DFT-PBEsol run on zinc-blende Si₀.₅Ge₀.₅ finished: mean atomic volume = 21.2 Å³ per atom
PET-OMat-S (machine-learned potential) run on Mn2Cd2N (Cmmm) (remark: doubtful) finished: mean atomic volume = 15.3 Å³ per atom
PET-OMat-S (machine-learned potential) run on YSeH (P-6m2) finished: mean atomic volume = 16.8 Å³ per atom
PBE+D3(BJ) run on GeSc₂Se₂Te₂ (R-3m), at 2 GPa finished: mean atomic volume = 25.5 Å³ per atom
MACE-MPA-0 (machine-learned potential) run on rock-salt NaCl finished: mean atomic volume = 23.3 Å³ per atom; vs lab value: volume = 22.19 Å³/atom (diffraction)
r2SCAN+D3(BJ) run on fluorite-type strontium dichloride (Fm-3m) finished: mean atomic volume = 28.0 Å³ per atom; vs lab value: volume = 28.23 Å³/atom (diffraction)
DFT-PBE run on In3La3TlGa2 (P-6) finished: mean atomic volume = 27.4 Å³ per atom
GFN1-xTB (tight binding) run on CoNi₂Si₆ (Immm) finished: mean atomic volume = 14.4 Å³ per atom
rev-vdW-DF2 run on CdI2-type platinum(IV) selenide, +1% uniaxial strain along [0001] finished: mean atomic volume = 21.2 Å³ per atom; vs lab value: unstrained PtSe2 (P-3m1): volume = 20.18 Å³/atom (diffraction)
PET-OMAD-S (machine-learned potential) run on ordered Hf₀.₅Zr₀.₅Se₂ (P-4m2) finished: mean atomic volume = 23.2 Å³ per atom
DFT (LDA) run on Janus SnSSe (P3m1), P3m1 order with 50% unlike pairs finished: mean atomic volume = 23.0 Å³ per atom
MACE-MPA-0 (machine-learned potential) run on K2NiF4-type SRO214, -2.25% biaxial strain in the (001) plane finished: mean atomic volume = 13.7 Å³ per atom; vs lab value: unstrained Sr2RuO4 (I4/mmm): volume = 13.64 Å³/atom (diffraction)